DFT results

We ran PET-OMat-S (machine-learned potential) on Gd2Cu2S5 (gadolinium copper sulfide) (P42/m) and found that its lowest zone-center optical phonon frequency (negative if imaginary) is 46.59 cm-1. We ran r2SCAN+D3(BJ) on C8H20AsLiO4 (C2/c) (at p = 9 GPa) and found that its lowest zone-center optical phonon frequency (negative if imaginary) is 44.52 cm-1. When Pt3RuNi4 intermetallic (Pmm2) is calculated with MACE-MPA-0 (machine-learned potential), the lowest zone-center optical phonon frequency (negative if imaginary) is 51.86 cm-1. We ran DFT-PBEsol on Hf3ZrSi2Te2 (P3m1) and found that its lowest zone-center optical phonon frequency (negative if imaginary) is 75.96 cm-1. When Zr5In2C3 (zirconium indium carbide) (R-3m) is calculated with PET-OMAD-S (machine-learned potential), the lowest zone-center optical phonon frequency (negative if imaginary) is 51.40 cm-1. We ran MACE-MPA-0 (machine-learned potential) on Ca4La4Sb3As (Amm2) and found that its lowest zone-center optical phonon frequency (negative if imaginary) is 27.69 cm-1. When TlPrCdSe3 (thallium praseodymium cadmium selenide) (Cmcm) is calculated with MACE-MPA-0 (machine-learned potential), the lowest zone-center optical phonon frequency (negative if imaginary) is 12.78 cm-1. When enstatite (MgSiO3) (sheared by +4.5% between the [010] and [001] axes) is calculated with DFT-PBEsol, the lowest zone-center optical phonon frequency (negative if imaginary) is 79.19 cm-1, the orientationally averaged electronic relative permittivity ε_r,∞ is 2.923 and the long-wavelength index of refraction (isotropic average) is 1.710. In the lab, unstrained MgSiO3 (Pbca) shows an electronic permittivity of 2.76 (along a, 60 K, polarised infrared reflectance). In the lab, unstrained MgSiO3 (enstatite, Pbca) shows a refractive index of 1.659 (at 589 nm, mean index). We ran DFT-PBEsol on Ti4ZrSiN2 (P-6m2) and found that its lowest zone-center optical phonon frequency (negative if imaginary) is -34.74 cm-1. When SrCrMoO6 (Cm) is calculated with MACE-MPA-0 (machine-learned potential), the lowest zone-center optical phonon frequency (negative if imaginary) is 84.84 cm-1. When SrPdNiAl5 intermetallic (Imm2) is calculated with PET-OMat-S (machine-learned potential), the lowest zone-center optical phonon frequency (negative if imaginary) is 64.92 cm-1. We ran PET-OMat-S (machine-learned potential) on B6PAs3Sb2 (P3m1) and found that its lowest zone-center optical phonon frequency (negative if imaginary) is 70.57 cm-1.